Computed values

DFT-PBEsol run on Mg3B2O6 in Pnnm, +1.5% biaxial strain in the (010) plane finished: energy relative to the unstrained structure = 3.678 meV atom⁻¹, average in-plane stress (tensile positive) = 4.540 GPa
DFT-PBEsol run on delafossite silver aluminate in R-3m, uniaxially strained by -3.6% along [0001], zero transverse strain finished: energy relative to the unstrained structure = 24.71 meV atom⁻¹, uniaxial stress σ (positive in tension) = -20.54 GPa
DFT (LDA) run on tetragonal Ba3ZrTi2O9 in P4/mmm finished: theoretical E_g^dir = 1.845 eV
DFT-PBEsol run on α-lithium gallate in R-3m, uniaxial [11-20] strain of +1.2% finished: c lattice constant = 14.41 Å, theoretical density = 5.061 g/cc, average nearest-neighbor distance ⟨d_NN⟩ = 2.027 Å, shortest center-to-vertex distance in the O coordination polyhedron = 1.995 Å, maximum distance from O to its first-shell neighbors = 2.154 Å, avg. transverse strain ε_T = -0.266 % [experiment: unstrained LiGaO2 (R-3m): a = 2.911, c = 14.466 Å (powder); unstrained LiGaO2 (orthorhombic, class 2mm, Pna21): density 4.19 g/cm³]
DFT-PBE run on orthorhombic ordered Ta0.5Nb0.5As0.5P0.5 in Pmm2, (001) biaxial strain, ε = -1.5% finished: volume = 16.5 A^3/atom
DFT-r2SCAN run on orthorhombic Ca2In2O5 in Ima2, (001) biaxial strain, ε = -0.5% (remark: doubtful) finished: hole conductivity effective mass (directional harmonic mean) = 0.919 m_0
DFT-PBEsol run on rhombohedral ordered AlP0.2As0.8 in R3m finished: hole conductivity effective mass (directional harmonic mean) = 0.273 m_0, polycrystalline shear modulus in the Voigt-Reuss-Hill approximation = 40.61 GPa, E_VRH = 103.2 GPa, c11 = 137.1 GPa, c12 = 48.21 GPa
PBE+D3(BJ) run on hexagonal ordered GaTe0.5Se0.5 in P-6m2, uniaxial [1-100] strain of -2% finished: avg. transverse strain ε_T = 0.498 %
HSE03 run on TaVMo2Se8, freestanding sheet (remark: doubtful: this k-mesh is coarse for a metal) finished: work function = 5.60 eV
DFT-PBEsol run on tetragonal silver indium sulfide, (110) biaxial strain, ε = -1% (remark: doubtful: the gap is so narrow that the bands may be inverted) finished: conduction-band effective mass = 0.06 m_0
DFT-PBE run on Sn3GeSSe7, sheet (remark: doubtful) finished: IP = 5.87 eV
PBE+U run on monoclinic Eu2BO3I in P21/c finished: volume = 19.6 A^3/atom